Simulation summary

r2SCAN run on CaFe2O4-type CaGa2O4 finished: heat of formation = -2.44 eV/atom
r2SCAN run on Zn17W18MoN36 [P-3m1] finished: heat of formation = -0.39 eV/atom
r2SCAN run on Cs2AlHF4 [Pnma] finished: heat of formation = -2.86 eV/atom
r2SCAN run on CrB-type ScSi finished: heat of formation = -0.87 eV/atom
r2SCAN run on CrWO4 [Cmmm] finished: heat of formation = -2.31 eV/atom
HSE06 run on CoSiO3 [Pbca] finished: heat of formation = -2.35 eV/atom
HSE06 run on tetragonal BaO2 [I4/mmm] finished: heat of formation = -1.91 eV/atom; vs experiment: formation enthalpy -634 kJ/mol (298 K)
r2SCAN run on FePd4 [I4/m] finished: heat of formation = -0.12 eV/atom
rev-vdW-DF2 run on Cs2SiAs2 [Ibam] finished: heat of formation = -0.51 eV/atom
r2SCAN run on α-Zn3P2 [P42/nmc] finished: heat of formation = -0.27 eV/atom; vs experiment: formation enthalpy -160 kJ/mol (298 K, thermochemical tables)
r2SCANh run on Ag8GaAl7O16 [P1] finished: heat of formation = -2.03 eV/atom
r2SCAN run on alpha-LiGaO2 finished: heat of formation = -2.17 eV/atom
r2SCAN+U run on Sr16Mn7HfMo8O48 [P-1] finished: heat of formation = -2.71 eV/atom
r2SCAN run on PrCoGe [P4/nmm] finished: heat of formation = -0.59 eV/atom
r2SCAN+rVV10 run on LaScAl4 [R-3m] finished: heat of formation = -0.48 eV/atom
r2SCAN run on HfTi3C4 [R-3m] finished: heat of formation = -0.97 eV/atom
r2SCAN run on YSnGe [Cmcm] finished: heat of formation = -0.68 eV/atom
r2SCAN run on FeZn7 [Fm-3m] finished: heat of formation = 0.01 eV/atom
HSE06+D3 run on PbTe3 [P-421m] finished: heat of formation = -0.12 eV/atom
r2SCAN+rVV10 run on Ba2F5 [Ibam] finished: heat of formation = -3.63 eV/atom
r2SCAN run on Nb7Ga24Sb [P4/mmm] finished: heat of formation = -0.18 eV/atom
r2SCAN+rVV10 run on ullmannite-type PdSbS [P213] finished: heat of formation = -0.46 eV/atom
r2SCAN run on orthorhombic CaHfO3, ISPIN = 1 finished: heat of formation = -3.65 eV/atom; vs experiment: CaHfO3 (Pnma): formation enthalpy -433 kcal/mol (298 K)
r2SCAN run on Fe15Pt40In [P1] finished: heat of formation = -0.24 eV/atom